DFT results

Compound	Symmetry	Case	Method	Result	experimental value
YIn2	Cmmm	-	r2SCAN meta-GGA	density 6.95 g/cm³; energy above competing phases 17 meV/atom; cohesive energy 3.55 eV/atom; states at Fermi level 0.44 per eV per atom	-
Na2SrIn2O5	Cm, monoclinic	-	HSE06 hybrid DFT	volume 13.2 Å³/atom	-
K2Ti(BO3)2	R-3m	-	r2SCAN meta-GGA	formation energy -2.72 eV/atom	-
lithium nitridovanadate	P42/nmc, tetragonal	-	r2SCAN meta-GGA	density 2.37 g/cm³; energy above competing phases 8 meV/atom; cohesive energy 3.82 eV/atom	Li7VN4 (fluorite superstructure, P-43n): density 2.33 g/cm³ (X-ray diffraction)
wurtzite AlP	P63mc	-	PBEsol, at 300 K with vibrations	volume at 300 K with vibrations by PBEsol 20.58 Å³ per atom	-
BaPdF4	I4/mcm, tetragonal	-	r2SCAN meta-GGA	magnetic moment 0.00 μB/atom	-
TlInCl2	Fm-3m	temperature: 300	PET-OMat, anharmonic (SCPH) (on a structure that the potential relaxed and DFT didn't)	lowest static frequency in the superlattice at 300 K by SCPH in a learned potential -11 cm⁻¹; static frequency of the softest mode that doubles the cell at 300 K by SCPH in a learned potential -11 cm⁻¹; static frequency of the lowest optical mode at Γ, if it's polar, at 300 K by SCPH in a learned potential 14 cm⁻¹; anharmonicity σ at 300 K by SCPH in a learned potential 0.77	-
ferruccite (sodium borofluoride)	-	-	r2SCAN meta-GGA	formation energy -3.18 eV/atom	formation enthalpy -1774 kJ/mol (single crystal, 298 K)
PaCoGa2	Cmcm, orthorhombic	-	r2SCAN meta-GGA	density 10.64 g/cm³; energy above competing phases 139 meV/atom; cohesive energy 4.58 eV/atom; states at Fermi level 0.29 per eV per atom	-
SrCa2C3S	P21	-	BEEF-vdW	magnetic moment 0.00 μB/atom	-
K2NiF4-type caesium tetrachlorocadmate	I4/mmm, tetragonal	-	HSE06 hybrid DFT	calculated band gap 4.55 eV	Cs2CdCl4 (Ruddlesden-Popper n=1, I4/mmm): optical gap 4.91 eV (nanostructure, 11 nm, diffuse reflectance UV-vis)
DyRhBi	F-43m, cubic	-	a learned potential, quasi-harmonic to first order, on a structure that the potential relaxed and DFT didn't	thermal expansion along c at 300 K by a learned potential 11.5 10⁻⁶/K	-
Ga2Sb(PO4)3	C2, monoclinic	-	r2SCAN meta-GGA	volume 15.2 Å³/atom	-
BaAg	Cmcm, orthorhombic	-	DFT (PBEsol)	resistivity at 300 K 24.8 μΩ cm	-
HgZnGeSe4	I-4, tetragonal	-	HSE06 hybrid DFT	calculated least direct gap 1.61 eV	-
Ti7Ru4Cu4	I4/mmm	-	r2SCAN meta-GGA	root-mean-square Fermi velocity 3.59 10⁵ m/s; ratio of the middle to the lowest plasma frequency 4.1	-